First-principles data

With SevenNet-l3i5 (machine-learned potential), we obtain for Hf2Si in I4/mcm a volume of 18.7 Å^3/atom.

With DFT (r2SCAN), we obtain for ordered Ga0.5Al0.5P in R-3m (under biaxial strain of +3% in the (0001) plane) a volume of 21.8 Å^3/atom.

Calculations on BaS3 in P-42_1m with DFT (LDA) yield a volume of 23.0 Å^3/atom. In experiments on BaS3 (P21212), the volume is 24.16 Å³/atom (diffraction).

Calculations on Ba3Ti2S7 in I4/mmm (P = 2 GPa) with optPBE-vdW yield a volume of 23.9 Å^3/atom.

Calculations on SrMg2Cu2 in I4/mmm with DFT (r2SCAN) yield a volume of 22.0 Å^3/atom.

With hybrid DFT (HSE06), we obtain for MoPt2-type VNi2 (under biaxial strain of -1.6% in the (001) plane) a volume of 10.8 Å^3/atom. When unstrained VNi2 (Immm) is measured, the volume is 11.57 Å³/atom (diffraction).

Calculations on VCo3S4 in P-43m with DFT (PBEsol) yield a volume of 16.1 Å^3/atom.

Calculations on Rb6Cl2IBr3 in C2 with DFT (PBEsol) yield a volume of 39.8 Å^3/atom.

With DFT (r2SCAN), we obtain for FeAu2Sb in I4/mmm (remark: not the ground state) a volume of 18.2 Å^3/atom.

Calculations on AgSiSb in R3m with vdW-DF3-opt2 yield a volume of 28.4 Å^3/atom.

Calculations on Hf2ZrTi3N6 in C2/m (uniaxially strained by -1.6% along [100]) with r2SCAN+SOC yield a volume of 10.6 Å^3/atom.

With DFT (r2SCAN), we obtain for In3NAs2 in P3m1 (under biaxial strain of +1% in the (10-10) plane) a volume of 24.1 Å^3/atom.

With rVV10, we obtain for ScPd2Ag in P4/mmm a volume of 17.0 Å^3/atom.

Calculations on Ta6V2CrCo3 in Immm with MACE-MPA-0 (machine-learned potential) yield a volume of 14.8 Å^3/atom.

Calculations on CsAuF6 in R-3 (under biaxial strain of -2% in the (10-10) plane) with SevenNet-l3i5 (machine-learned potential) yield a volume of 18.9 Å^3/atom.

Calculations on Ti3Pd5 in P4/mmm (under biaxial strain of -0.8% in the (110) plane) with DFT (PBEsol) yield a volume of 14.9 Å^3/atom.

With DFT (r2SCAN), we obtain for SbAl2B2As5 in R3m a volume of 20.6 Å^3/atom.

With N12, we obtain for KVBr6 in C2/m a volume of 36.2 Å^3/atom.

Calculations on ordered Sr0.5Ca0.5S in R-3m with DFT (r2SCAN) yield a volume of 25.4 Å^3/atom.

With PET-MAD-S 1.6 (machine-learned potential), we obtain for ordered CdS0.5Se0.5 in P-4m2 a volume of 27.0 Å^3/atom.

With PET-MAD-S 1.6 (machine-learned potential), we obtain for ordered In0.5Al0.5Te in I4/mcm a volume of 32.2 Å^3/atom.

With SOGGA11, we obtain for InAl2N3 in P3m1 (P = 1.5 GPa) a volume of 11.9 Å^3/atom.

With vdW-DF3-opt2, we obtain for Al4NAs2Sb in I-4 a volume of 20.4 Å^3/atom.

With rVV10, we obtain for F in P6_3/m (P = 2 GPa) a volume of 13.4 Å^3/atom.

Calculations on chalcopyrite AgInSe2 in I-42d (uniaxially strained by -1.5% along [110]) with DFT (PBEsol) yield a volume of 27.2 Å^3/atom. As measured, unstrained AgInSe2 (I-42d) has a volume of 27.00 Å³/atom (diffraction).

With DFT (r2SCAN), we obtain for GaAl2P2Sb in I-4m2 (P = 1 GPa) a volume of 22.9 Å^3/atom.

Calculations on Li2O in Fm-3m (under biaxial strain of +0.8% in the (110) plane) with DFT (LDA) yield a volume of 7.9 Å^3/atom. In experiments on unstrained Li2O (Fm-3m), the volume is 8.23 Å³/atom (diffraction).

With PET-OMat-S (machine-learned potential), we obtain for VNi2Zn in P4/mmm a volume of 12.0 Å^3/atom.

With optPBE-vdW, we obtain for HfZrSe2Te2 in Cm (under biaxial strain of -1.5% in the (100) plane) a volume of 28.6 Å^3/atom.

With DFT (r2SCAN), we obtain for In4Al2P3Sb3 in P3m1 a volume of 28.4 Å^3/atom.

With DFT (PBEsol), we obtain for AgScGeO4 in I-4 a volume of 16.0 Å^3/atom.

With GFN1-xTB (tight binding), we obtain for ordered Ga0.75Al0.25N in I-42m (uniaxially strained by -4.5% along [001]) a volume of 12.6 Å^3/atom.